Calculated properties

Crystal	Symmetry	System	observed	Method	Remark	Result
NiWO4	P2/c	+1.5% isotropic strain within the (100) plane	unstrained NiWO4 (P2/c): volume = 10.65 Å³/atom (diffraction)	PBEsol	not the ground state	volume 10.5 Å³/atom
Ba2Pd	I4/mmm	-	-	HSE06	-	formation energy -0.44 eV/atom
TaAu3	P63/mmc	-	-	PBEsol	-	resistivity from phonons at 300 K (in the basal plane) 61.17 μΩ cm; resistivity from phonons at 300 K (along c) 71.39 μΩ cm; electron-phonon coupling constant λ 0.732; electrons' mean free path at 300 K 2.492 nm
BaMg2SeS2	Immm	-	-	GLLB-SC	-	calculated smallest direct gap 3.929 eV
Cu2ZnSnSe3Te	Cm	+1.2% isotropic strain within the (001) plane	-	HSE06	-	volume 25.0 Å³/atom
Ag3InCu2Sn2	Amm2	on the lattice of Ag3AuCu2Sn2	-	PBEsol	-	mean distance to the nearest neighbour 2.719 Å; mean distance from the In site to its 12 nearest neighbours 2.925 Å
Sc2Sn2O7	C2/m	-	-	PBEsol	-	electron effective mass 0.47 m_e
hexagonal NbB2	-	-	resistivity = 12 μΩ cm (293 K)	PBEsol	-	resistivity at 300 K 8.5 μΩ cm
Pd4Al3	Immm	-	-	PBEsol	-	formation energy -0.74 eV/atom
Zr4Mo	I4/m	-	-	PET-OMAD-S (machine-learned potential)	-	elastic constant C44 29.05 GPa; Poisson's ratio (Hill average) 0.362; longitudinal speed of sound in a polycrystal 4.145 km/s; transverse speed of sound in a polycrystal 1.928 km/s; elastic Debye temperature 235.7 K
LaLi2InO4	P-3m1	-	-	PBEsol	without LO-TO splitting	highest zone-center phonon 868 cm-1
BaMgPd2Zn2	P-3m1	-0.5% isotropic strain within the (11-20) plane	-	r2SCAN	-	volume 21.4 Å³/atom